Computed values

Be2IrCo [Fm-3m] | r2SCAN | volume 10 Å³/atom
Bi4GeTe7 [P-3m1] | r2SCAN+rVV10 | calculated band gap 0.8 eV; vs measured: band gap = 0.21 eV (powder, temperature dependence of resistivity in the intrinsic region)
Ga2Cs2GeSb4 [Ibam] | r2SCAN | volume 36 Å³/atom
KFeSi2O6 [Fdd2] | r2SCAN+U | density 2.59 g/cm³; vs measured: KFeSi2O6 (Fe-leucite, pseudo-isometric, I41/a): density = 2.59 g/cm³
Bi2O2Se [I4/mmm] | DD-r2SCANH with spin-orbit coupling | calculated band gap 1.0 eV
Au2Mn [I4/mmm], transition: Curie | PBE force theorem, mean field | mean-field Curie temperature by the force theorem 939 K
ZrLi2Br4Cl2 [Cc] | diffusion Monte Carlo on cohesion (with LDA's fixed nodes) | cohesive energy by diffusion Monte Carlo 3.78 eV per atom
AuRb3Se2 [Ibam] | PBE | density 4.05 g/cm³ | energy above competing phases 79 meV/atom | cohesive energy 2.66 eV/atom
AlMgLi2 [Fm-3m] | r2SCAN | density 1.58 g/cm³ | energy above competing phases 46 meV/atom | cohesive energy 2.21 eV/atom | states at Fermi level 0.29 per eV per atom
KSbP2Se6 [P21] | r2SCAN+rVV10 | net moment 0.0 μB/atom
GaEu2Si3 [P-3m1] | r2SCAN | density 5.97 g/cm³ | energy above competing phases 9 meV/atom | cohesive energy 4.13 eV/atom | states at Fermi level 0.36 per eV per atom
KAgThS3 [Cmcm] | r2SCAN | density 4.98 g/cm³ | energy above competing phases -20 meV/atom | cohesive energy 4.72 eV/atom
BaFeAlO4 [P63] | r2SCAN+U | volume 16 Å³/atom
U2LiO6 [R3] | r2SCAN+U | density 7.56 g/cm³
Gd8O5N4H2 [R3m] | r2SCAN | calculated least direct gap 1.95 eV
dibromogermane [P1] | r2SCAN+D4 | volume 25 Å³/atom